[r2SCAN meta-GGA] Ta2HfC3 in No. 164, neutral Ta-on-Hf antisite defect (TaHf), 24-atom cell: electronic density of states near the Fermi level (within about 0.4 eV) = 0.286 states/eV per atom
[r2SCAN+SOC] W2NbHfC3 in No. 160: electronic density of states near the Fermi level (within about 0.4 eV) = 0.252 states/eV per atom
[r2SCAN meta-GGA] TiWCN in P3m1, Zr substituting for Ti, 25% Zr: electronic density of states near the Fermi level (within about 0.4 eV) = 0.154 states/eV per atom, spin polarization near E_F = -12.46 %, net spin magnetic moment per cell = 3.894 μ_B, maximum atom-resolved spin moment = 0.762 μ_B
[r2SCAN meta-GGA] Hf5C2N3 in No. 12, neutral vacant C site (VC), 30-atom cell: electronic density of states near the Fermi level (within about 0.4 eV) = 0.245 states/eV per atom
[LAK] MoW2Si6 in No. 71, Ge-for-Si substitution (GeSi) (next to 2 Mo, 5 Si and 3 W), 5.56% Ge: electronic density of states near the Fermi level (within about 0.4 eV) = 0.095 states/eV per atom
[r2SCAN meta-GGA] Al5Cu2AgIr2 in No. 8: electronic density of states near the Fermi level (within about 0.4 eV) = 0.333 states/eV per atom
[DFT (PBEsol)] Ni6PtFe in No. 225: electronic density of states near the Fermi level (within about 0.4 eV) = 1.196 states/eV per atom, spin polarization near E_F = -53.36 %, maximum atom-resolved spin moment = 2.967 μ_B
[DFT (PBEsol)] ScMg in No. 166: electronic density of states near the Fermi level (within about 0.4 eV) = 1.077 states/eV per atom
[rVV10] GeSi2C2Sn in No. 156, neutral H interstitial (H_i), 24-atom cell: electronic density of states near the Fermi level (within about 0.4 eV) = 0.081 states/eV per atom
[DFT (PBEsol)] Ge3C in P-4m2, Ga substituting for Ge (site 2 of 4), 8.33% Ga: electronic density of states near the Fermi level (within about 0.4 eV) = 0.125 states/eV per atom
[PBE+D3(BJ)] AgAl in P3m1, Zn substituting for Al (site 3 of 4), 25% Zn: electronic density of states near the Fermi level (within about 0.4 eV) = 0.311 states/eV per atom
[RPBE] WCoP in No. 62, Zn-for-Co substitution (ZnCo), 1 in 8: electronic density of states near the Fermi level (within about 0.4 eV) = 0.678 states/eV per atom
[r2SCAN meta-GGA] Si5C2Ge3 in No. 8, Sb-for-Ge substitution (SbGe) (site 2 of 3), 1 in 9: electronic density of states near the Fermi level (within about 0.4 eV) = 0.112 states/eV per atom
[DFT (PBEsol)] Al5Co4Ti3 in No. 6, neutral vacant Al site (VAl) (site 2 of 5), 24-atom cell: electronic density of states near the Fermi level (within about 0.4 eV) = 0.729 states/eV per atom
[SCAN] Ga3Mg in No. 194 (remark: doubtful): electronic density of states near the Fermi level (within about 0.4 eV) = 0.419 states/eV per atom
[r2SCAN+rVV10] Ta2PdS6 in C2/m: electronic density of states near the Fermi level (within about 0.4 eV) = 0.100 states/eV per atom
[DFT-LDA] NiPdSi2 in No. 11, Pt-for-Pd substitution (PtPd), 1 in 8: electronic density of states near the Fermi level (within about 0.4 eV) = 0.323 states/eV per atom
[DFT (PBE)] rock salt TaC, N-for-C substitution (NC), 1 in 16: electronic density of states near the Fermi level (within about 0.4 eV) = 0.293 states/eV per atom
[DFT (PBE)] Ti2CN in Cmmm: electronic density of states near the Fermi level (within about 0.4 eV) = 0.312 states/eV per atom
[DFT (PBE)] PbTaSe2 in No. 187 (remark: doubtful): electronic density of states near the Fermi level (within about 0.4 eV) = 0.393 states/eV per atom
[DFT (PBE)] TiHfC2 in No. 166, neutral O interstitial (O_i), 28-atom cell: electronic density of states near the Fermi level (within about 0.4 eV) = 0.172 states/eV per atom
[PW91] Ca2Ni6P5 in I4/mmm, As substituting for P (site 1 of 3), 10% As: electronic density of states near the Fermi level (within about 0.4 eV) = 0.557 states/eV per atom
[DFT (PBE)] Ru in No. 225: electronic density of states near the Fermi level (within about 0.4 eV) = 1.128 states/eV per atom, Drude plasma energy ħω_p averaged over directions = 10.37 eV, orientation-averaged ρλ product = 3.540 10⁻¹⁶ Ω m² [experiment: Ru (P63/mmc): product of resistivity and mean free path = 5.06 10⁻¹⁶ Ω m² (film, by Fuchs' model, Fuchs-Sondheimer fit of resistivity against thickness)]
[DFT (PBE)] Sn4Ge3C in No. 215: electronic density of states near the Fermi level (within about 0.4 eV) = 0.176 states/eV per atom, energy of mixing ΔE_mix (reference states: SnGe and SnC, both in space group F-43m) = 148.8 meV/atom
[r2SCAN meta-GGA] OsBe3Mn4Ti8 in No. 221: electronic density of states near the Fermi level (within about 0.4 eV) = 0.645 states/eV per atom
[DFT (PBE)] Pt: electronic density of states near the Fermi level (within about 0.4 eV) = 1.500 states/eV per atom
[r2SCAN meta-GGA] Cs4Au7Sn2 in R-3m, In substituting for Sn, 1 in 4: electronic density of states near the Fermi level (within about 0.4 eV) = 0.235 states/eV per atom
[r2SCAN meta-GGA] ScAgSn in P31m, neutral Sn vacancy (next to 6 Ag and 3 Sc), 27-atom cell: electronic density of states near the Fermi level (within about 0.4 eV) = 0.333 states/eV per atom
[r2SCAN meta-GGA] Pt2Ni4Si3 in No. 38: electronic density of states near the Fermi level (within about 0.4 eV) = 0.236 states/eV per atom
[RPBE] TaHfSe4, Cl-for-Se substitution (ClSe) (next to 1 Hf and 2 Ta) in a sheet, under -3% of biaxial strain in its plane, 6.25% Cl: electronic density of states near the Fermi level (within about 0.4 eV) = 0.280 states/eV per atom
[DFT (PBEsol)] cubic V3Si, Hf-for-vanadium substitution (Hf_V), 1 in 24: electronic density of states near the Fermi level (within about 0.4 eV) = 1.231 states/eV per atom
[r2SCAN+SOC] NbHfCN in No. 160: electronic density of states near the Fermi level (within about 0.4 eV) = 0.309 states/eV per atom